Cd5S4Te in P3m1 by CAM-B3LYP → calculated smallest direct gap 3.235 eV; vs experimental value: CdS0.8Te0.2 (alloy, wurtzite, P63mc): optical gap = 2.0 eV (film, direct allowed transition, optical transmission)
rhombohedral BeCd4Se5 (beryllium cadmium selenide) in No. 160 by r2SCAN meta-GGA → calculated smallest direct gap 1.246 eV
orthorhombic silver aluminum oxide (AgAlO2) in No. 33, +1.2% shear strain between [001] and [010] by HSE06 hybrid DFT → calculated smallest direct gap 2.647 eV
monoclinic K3GeSe3 in No. 12, -3.6% biaxial strain in the (010) plane by evGW@r2SCAN → calculated smallest direct gap 4.221 eV
rhombohedral yttrium orthoaluminate (YAlO3) in No. 167, -1.2% biaxial strain in the (0001) plane by HSE06 hybrid DFT → calculated smallest direct gap 6.932 eV, strain energy per atom 5.066 meV per atom, mean in-plane stress σ_∥ (positive = tensile) -6.507 GPa
tetragonal magnesium selenate (MgSeO4) in No. 82 by HSE06 hybrid DFT → calculated smallest direct gap 6.274 eV
Mg2Hg5S7 in R3m by PBEsol+D3(BJ) → calculated smallest direct gap 0.244 eV
tetragonal TiSiC2 in No. 115, +2.4% uniaxial strain along [100] by DFT (PBEsol) → calculated smallest direct gap 0.484 eV
rhombohedral Zn2Cd2S3Te in No. 160 by HSE06 hybrid DFT → calculated smallest direct gap 0.519 eV
rhombohedral Pb8SSe3Te4 in No. 166 by HSE06 hybrid DFT → calculated smallest direct gap 0.950 eV, directional harmonic mean hole mass ⟨1/m_h*⟩⁻¹ 0.127 m_0
orthorhombic Ga3NP2 in No. 21 by B3PW91 → calculated smallest direct gap 1.329 eV
orthorhombic CN in No. 58, -4.5% biaxial strain in the (010) plane by HISS → calculated smallest direct gap 7.622 eV, strain energy per atom 92.56 meV per atom, mean in-plane stress σ_∥ (positive = tensile) -58.26 GPa
gurimite (barium orthovanadate), +0.75% uniaxial strain along [1-100] by r2SCAN meta-GGA → calculated smallest direct gap 4.345 eV; vs experimental value: unstrained Ba3V2O8 (rhombohedral, R-3m): optical gap = 4.0 eV (fundamental absorption boundary, optical absorption)
rhombohedral CdYNS in No. 166, on the lattice of YZnNS by HSE06+D3(BJ) → calculated smallest direct gap 1.284 eV
monoclinic SnZn2Mg2GeO8 in No. 12 by r2SCAN+rVV10 → calculated smallest direct gap 2.888 eV
triclinic InAsSSe3 in No. 1 by AM05 → calculated smallest direct gap 1.436 eV
cubic intermetallic HfFeIrIn in No. 216, -1.2% biaxial strain in the (110) plane by HSE06 hybrid DFT (remark: doubtful) → calculated smallest direct gap 0.707 eV
trigonal PbCdSeTe in No. 156, at 3 GPa by r2SCAN+rVV10 (remark: doubtful: the gap is so narrow that the bands may be crossed or inverted) → calculated smallest direct gap 0.269 eV
monoclinic Mg4ZnCdSe6 (magnesium zinc cadmium selenide) in No. 12 by HSE06 hybrid DFT → calculated smallest direct gap 1.682 eV, directional harmonic mean hole mass ⟨1/m_h*⟩⁻¹ 0.694 m_0, Hill shear modulus 36.95 GPa, isotropic Young's modulus in the Voigt–Reuss–Hill (VRH) scheme 93.88 GPa, Poisson's ratio (Voigt–Reuss–Hill average) 0.270, speed of sound (longitudinal, polycrystalline) 4.836 km/s
orthorhombic B3AlP3As in No. 38, at 4.5 GPa by r2SCAN meta-GGA (remark: doubtful: the gap is so narrow that the bands may be crossed or inverted) → calculated smallest direct gap 0.307 eV
LuScCu2O2Se2 in P4mm by HSE06 hybrid DFT → calculated smallest direct gap 2.253 eV
Cd2ZnSSe2 in P3m1 by HSE03 → calculated smallest direct gap 1.550 eV
monoclinic HgPbSe2 (mercury lead selenide) in No. 8, at 4 GPa by mTASK → calculated smallest direct gap 1.481 eV
rhombohedral ordered SnP0.5As0.5 in No. 160 by HSE06 hybrid DFT → calculated smallest direct gap 1.752 eV
orthorhombic gallium tantalate (GaTaO4) in No. 65, +3% uniaxial strain along [010], other dimensions held by DD-RSH-CAM → calculated smallest direct gap 4.664 eV
orthorhombic MgCdZnTe3 (magnesium cadmium zinc telluride) in No. 44 by HSE06 hybrid DFT → calculated smallest direct gap 2.143 eV
Zn5S2SeTe2 in Cm, +1% biaxial strain in the (001) plane by HSE06 hybrid DFT → calculated smallest direct gap 1.960 eV, strain energy per atom 1.406 meV per atom, mean in-plane stress σ_∥ (positive = tensile) 0.932 GPa
orthorhombic quicklime (CaO) in No. 63 by SCAN → calculated smallest direct gap 3.825 eV; vs experimental value: CaO (Fm-3m): smallest direct gap = 7.08 eV (assigned to Γ though others put the least direct gap at X, at an unstated temperature)
rock-salt magnesia by B1WC → calculated smallest direct gap 6.273 eV; vs experimental value: band gap = 7.83 eV (rock salt)
tetragonal TiSnO4 (titanium tin oxide) in No. 141 by HSE06 hybrid DFT → calculated smallest direct gap 4.599 eV
tetragonal AuRaSeF in No. 129, -1.5% biaxial strain in the (110) plane, other dimensions held by r2SCAN meta-GGA → calculated smallest direct gap 0.635 eV
monoclinic Na2H2S in No. 15 by HSE06 hybrid DFT → calculated smallest direct gap 4.858 eV